According to DFT-r2SCAN, NaMnTlO3 [Fddd] has a net spin moment of 0.00 μB/atom.

According to PBE+U, EuPdGe2 [Immm] has a calculated E_CBM − E_VBM over the mesh k-points only (may exceed the true E_g, taken as 0 if below 0.1 eV) of 0.00 eV.

In the lab, unstrained Ti2AlN (H phase, P63/mmc) shows a density of 4.3 g/cm³ (from X-ray lattice parameters). In the lab, unstrained Ti2AlN (hexagonal H phase, P63/mmc) shows a = 2.994 Å. At the DFT-PBEsol level, MAX-phase Ti₂AlN (under biaxial strain of -3% in the (0001) plane) shows a cell length a of 2.876 Å, a c of 13.77 Å, a D_calc of 4.607 g/cc, an average nearest-neighbor distance of 2.229 Å, a distance from nitrogen to the closest atom in its first coordination shell of 2.037 Å and a longest N bond length in the first coordination shell of 2.037 Å.

According to DFT-PBE, Cd₂SeTe [R3m] has a bulk modulus K of 39 GPa.

At the DFT-PBEsol level, LaMn₂Ge₂C [P4/mmm] shows a net spin moment of 0.19 μB/atom.

At the DFT-PBE level, WMoN₂ [P6₃/mmc] shows a mean atomic volume of 10.2 Å3/atom.

At the MACE-MPA-0 (machine-learned potential) level, ScInO₃ [R3c] shows a mean atomic volume of 12.6 Å3/atom.

According to PBE+D3(BJ), W2S3Se [P3m1] (+1.2% biaxial strain in the (0001) plane) has a lowest q = 0 optical phonon frequency ν_opt (minus sign if imaginary) of 28.34 1/cm.

At the DFT-PBE level, TiSi₂O₆ [C2] shows a calculated energy band gap of 4.31 eV.

According to DFT-PBEsol, Si₃As₄ [P31c] (remark: without LO-TO splitting) has a highest phonon wavenumber at q = 0 (without LO–TO splitting) of 418 1/cm.

According to DFT (LDA), Mg₂ZnO₃ [P-3m1] has a mean atomic volume of 9.2 Å3/atom.

At the rVV10 level, zinc-blende SiGe (remark: doubtful: it includes the strain energy of another functional's geometry) shows a relative energy vs. the P63mc polymorph of -13.34 meV/atom.

At the DFT-PBEsol level, LaYAl₂O₆ [R32] shows a lowest q = 0 optical phonon frequency ν_opt (minus sign if imaginary) of -87.80 1/cm, a mean high-frequency relative permittivity of 4.508, a directionally averaged long-wavelength refractive index of 2.123 and a signed birefringence (n_ε − n_ω) of -0.036.

At the DFT-PBEsol level, GaAlO₃ [P2₁] (uniaxial strain ∥ [100]: +1.5%, transverse dimensions constant) (remark: doubtful) shows a m_h* (harmonic average over directions) of 4.029 m₀.

Experiment gives Te (P3221) a bulk modulus of 19 GPa. According to DFT (LDA), trigonal tellurium [P3₂21] has a bulk modulus K of 39 GPa.

According to DFT (LDA), InPS₂Te₂ [C2] (remark: doubtful: it includes the strain energy of another functional's geometry) has a ΔE_f of -0.13 eV/atom.